{"formula": "In2Si2O7 (indium pyrosilicate)", "sg": "C2/m", "xc": "r²SCAN+D3(BJ)-ATM", "computed largest energy gap near the Fermi level [eV]": 3.633, "computed gap between the highest occupied and lowest unoccupied levels [eV]": 3.633}
{"formula": "FeCs4O3", "sg": "P-1", "xc": "HSEsol", "computed largest energy gap near the Fermi level [eV]": 1.796, "computed gap between the highest occupied and lowest unoccupied levels [eV]": 1.796, "largest local spin magnetic moment μ_spin [μ_B]": 3.393}
{"formula": "InGaAl2O6", "sg": "R-3", "case": "Ti substituting for In, 1 in 4", "xc": "r²SCAN+rVV10", "remark": "doubtful: the run may have ended in a false, metastable or unconverged electronic or spin state", "computed largest energy gap near the Fermi level [eV]": 3.752, "computed gap between the highest occupied and lowest unoccupied levels [eV]": 0.000}
{"formula": "AgBiW2O8 (silver bismuth tungstate)", "sg": "C2/m", "case": "neutral Bi self-interstitial, 24 atoms/cell", "xc": "r²SCAN+D3(BJ)", "computed largest energy gap near the Fermi level [eV]": 1.641, "computed gap between the highest occupied and lowest unoccupied levels [eV]": 0.000}
{"formula": "CsGaSe2", "sg": "C2", "case": "neutral Se vacancy (4-fold site), 32-atom cell", "xc": "HSE06 hybrid DFT", "computed largest energy gap near the Fermi level [eV]": 2.631, "computed gap between the highest occupied and lowest unoccupied levels [eV]": 2.631}
{"formula": "Ti3SiO8", "sg": "Cm", "xc": "HSE06 hybrid DFT", "computed largest energy gap near the Fermi level [eV]": 4.334, "computed gap between the highest occupied and lowest unoccupied levels [eV]": 4.334}
{"formula": "BN (boron nitride)", "sg": "F-43m", "case": "substitutional In on the B site, sublattice concentration 1/27", "xc": "GW (G0W0@r²SCAN)", "computed largest energy gap near the Fermi level [eV]": 5.566, "computed gap between the highest occupied and lowest unoccupied levels [eV]": 5.566, "experiment": "undoped BN (zincblende, F-43m): band gap = 6.4 eV (300 K)"}
{"formula": "ZnHg4CdS6", "sg": "Cm", "case": "neutral Hg vacancy (site 1 of 2), 36 atoms/cell", "xc": "r2SCAN meta-GGA", "computed largest energy gap near the Fermi level [eV]": 0.691, "computed gap between the highest occupied and lowest unoccupied levels [eV]": 0.000}
{"formula": "Mg2Mo3O8", "sg": "P63mc", "case": "Sn substituting for Mg (6-fold site), 1 in 4", "xc": "GGA-PBEsol", "remark": "doubtful: a label or description may not fit the structure that was computed", "computed largest energy gap near the Fermi level [eV]": 0.476, "computed gap between the highest occupied and lowest unoccupied levels [eV]": 0.000}
{"formula": "IrPbKH6", "sg": "P3m1", "case": "neutral K vacancy, 72 atoms/cell", "xc": "B1WC", "computed largest energy gap near the Fermi level [eV]": 0.939, "computed gap between the highest occupied and lowest unoccupied levels [eV]": 0.910, "total magnetic moment per cell [μ_B]": 1, "largest local spin magnetic moment μ_spin [μ_B]": 0.141}
{"formula": "Ca2MnBr6", "case": "neutral Mn-on-Ca antisite in a sheet, 27-atom cell", "xc": "HSE12s", "computed largest energy gap near the Fermi level [eV]": 5.366, "computed gap between the highest occupied and lowest unoccupied levels [eV]": 5.366, "total magnetic moment per cell [μ_B]": 20, "largest local spin magnetic moment μ_spin [μ_B]": 4.634}
{"formula": "InKP", "sg": "C2/m", "case": "neutral In vacancy, 36 atoms/cell", "xc": "HSE06 hybrid DFT", "remark": "doubtful: the moment doesn't fit the electron count, so bands are partly filled on this k-mesh", "computed largest energy gap near the Fermi level [eV]": 0.638, "computed gap between the highest occupied and lowest unoccupied levels [eV]": 0.000, "total magnetic moment per cell [μ_B]": 0.501, "largest local spin magnetic moment μ_spin [μ_B]": 0.143}
{"formula": "ZrO2 (zirconium oxide)", "sg": "P42/nmc", "case": "substitutional Ba on the Zr site, sublattice concentration 1/16", "xc": "rVV10", "computed largest energy gap near the Fermi level [eV]": 3.773, "computed gap between the highest occupied and lowest unoccupied levels [eV]": 3.773, "experiment": "undoped ZrO2 (tetragonal, P42/nmc): band gap = 5.8 eV"}
{"formula": "CoPO4", "sg": "Pnma", "xc": "r²SCANh", "remark": "not the ground state", "computed largest energy gap near the Fermi level [eV]": 1.986, "computed gap between the highest occupied and lowest unoccupied levels [eV]": 1.986, "largest local spin magnetic moment μ_spin [μ_B]": 3.178, "experiment": "ordered moment = 3.1 μB (for Co, neutron powder diffraction)"}
{"formula": "AlIn2N3", "sg": "Cm", "case": "neutral interstitial Cu atom, 36 atoms/cell", "xc": "GGA-PBEsol", "computed largest energy gap near the Fermi level [eV]": 0.579, "computed gap between the highest occupied and lowest unoccupied levels [eV]": 0.000}
{"formula": "CuThKS3", "sg": "Cmcm", "xc": "HSE06 hybrid DFT", "computed largest energy gap near the Fermi level [eV]": 2.990, "computed gap between the highest occupied and lowest unoccupied levels [eV]": 2.990, "experiment": "optical gap = 2.95 eV (at an unstated temperature, by optical spectroscopy)"}